Computed values

| formula | space group | method | rigidity modulus [GPa] | modulus of elasticity [GPa] | lab value |
|---|---|---|---|---|---|
| TiCo₂Si | P4/mmm, #123 | r2SCAN meta-GGA | 91 | 236 | - |
| LaCuSi | P63/mmc | r2SCAN meta-GGA | 48 | 121 | - |
| Ho2O2Te | I4/mmm | r²SCAN+rVV10 | 49 | 124 | - |
| GaKGeSe₄ | I4̄, #82 | r²SCAN+rVV10 | 10.2 | 26.3 | - |
| Si₂BC₂P | Cmc2₁, #36 | r²SCAN+rVV10 | 190 | 435 | - |
| GeV₂MoO₁₀ | P2₁, #4 | r²SCAN+U | 44 | 105 | - |
| Rh₂TmGe₂ | I4/mmm, #139 | r2SCAN meta-GGA | 68 | 178 | - |
| Ti4Nb2S9 | P-3m1 | r²SCAN+rVV10 | 34 | 85 | - |
| Ru₈V₄Mg₃Ge | Pm3̄m, #221 | DFT (PBEsol) | 97 | 255 | - |
| GeSBrCl | Pna2₁, #33 | r2SCAN meta-GGA | 4 | 9 | - |
| La₄K₂O₄Te₃ | I4/mmm, #139 | r2SCAN meta-GGA | 26 | 65 | - |
| GaZnIr₂NiGe₂ | P4/nmm, #129 | r2SCAN meta-GGA | 35 | 98 | - |
| Sc₃C₂F | Cmcm, #63 | DFT (PBEsol) | 107 | 255 | - |
| Sc₄Ge₂AsSe | R3̄m, #166 | r2SCAN meta-GGA | 31 | 83 | - |
| Cd₃Sb₂I₆ | P3̄m1, #164 | r²SCAN+rVV10 | 10 | 26 | - |
| Ga₇GeTcSi₇O₂₈ | P1, #1 | r2SCAN meta-GGA | 64 | 164 | - |
| Ta₄Ag₃LiO₁₂ | Pm, #6 | r2SCAN meta-GGA | 73 | 189 | - |
| BaPo | Fm-3m | r²SCAN+rVV10 | 17 | 43 | - |
| Ti₆Al₃Na₂RbN₁₂ | P3̄m1, #164 | r²SCAN+rVV10 | 118 | 294 | - |
| SnO₂ | Pbcn, #60 | r2SCAN meta-GGA | 96 | 248 | SnO2 (P42/mnm): shear modulus 101.8 GPa (single crystal, average of measured elastic constants), Young's modulus 263 GPa (298 K) |
| rhombohedral perovskite CsGeCl₃ | - | r²SCAN+rVV10 | 9 | 23 | - |
| Lu₂SiO₈S | I4̄m2, #119 | r2SCAN meta-GGA | 73 | 188 | - |
| Mn₂FeC₆N₆ | P3̄1m, #162 | r2SCAN meta-GGA | 31 | 82 | - |
| Zn₆Ni₁₁Th₂ | R3̄m, #166 | r2SCAN meta-GGA | 57 | 153 | - |